| Compound | Space group | System | Theory | Remark | Result | measured |
|---|---|---|---|---|---|---|
| Mg7HgZn56O64 | Cm | - | HSE06 hybrid DFT | - | calculated band gap 2.6 eV | - |
| ordered In0.75Al0.25P | P-43m, cubic | H in an interstitial position | the study of a defect (r²SCAN, against HSE06's band edges) | - | defect's formation energy in mid-gap, under the growth that favours it 1.74 eV | - |
| Rb2HgSnTe4 | I-42m, tetragonal | - | r²SCAN+rVV10 | - | density 5.80 g/cm³; energy above competing phases -28 meV/atom; cohesive energy 2.69 eV/atom | - |
| zinc-blende CdTe | F-43m | - | r2SCAN meta-GGA | - | volume 35 Å³ per atom | volume = 34.01 Å³/atom (diffraction) |
| SrGaP | Cmcm, orthorhombic | - | HSE06 hybrid DFT | - | calculated band gap 0.0 eV | - |
| HfFeAl | Cmcm, orthorhombic | - | r2SCAN meta-GGA | - | volume 16 Å³ per atom | - |
| Bi12SnO20 | I23, cubic | - | r2SCAN meta-GGA | - | volume 16 Å³ per atom | - |
| BaMnPF | P4/nmm, tetragonal | - | r²SCAN+rVV10 | - | net magnetic moment 0.0 μB per atom | - |
| TlP5 | Pmc21 | - | r2SCAN meta-GGA | - | calculated band gap 1.4 eV | - |
| YSb15O24 | Pm, monoclinic | - | r2SCAN meta-GGA | - | density-of-states mass of the electrons 3.92 mₑ; density-of-states mass of the holes 5.35 mₑ; electrons' least distance to the next band, among the states near their edge 0.03 eV; electron mass in the lightest direction 0.49 mₑ; distance from the electrons' edge to the other spin's 0.00 eV; electrons' distance to the next band at their edge 0.25 eV | - |
| Sm2Pt2O7 | Fd-3m, cubic | - | r2SCAN meta-GGA | 4f moments left out | net magnetic moment 0.0 μB per atom | - |
| ordered Hf0.25Ti0.75C | Pm-3m, cubic | neutral C vacancy defect, carbon chemical potential at its upper limit | r2SCAN meta-GGA | - | formation energy 0.4 eV | - |
| SbTe2 | P-3m1 | (10-11) surface | r²SCAN+rVV10 | perhaps lowered by a distortion | surface energy 0.2 J/m² | - |
| Ag2ZrTeO6 | R-3 | - | HSE06 hybrid DFT | - | calculated least direct gap 3.65 eV; calculated band gap with spin-orbit coupling 3.49 eV; density 7.18 g/cm³; energy above competing phases 10 meV/atom | - |
| Ni4Pt5 | I4/mmm | - | r2SCAN meta-GGA | - | density 16.48 g/cm³; energy above competing phases 52 meV/atom; cohesive energy 5.30 eV/atom; states at Fermi level 0.67 per eV per atom | - |
| PdSi29N40 | P1, triclinic | (011) slab | r2SCAN meta-GGA | - | surface energy 2.4 J/m² | - |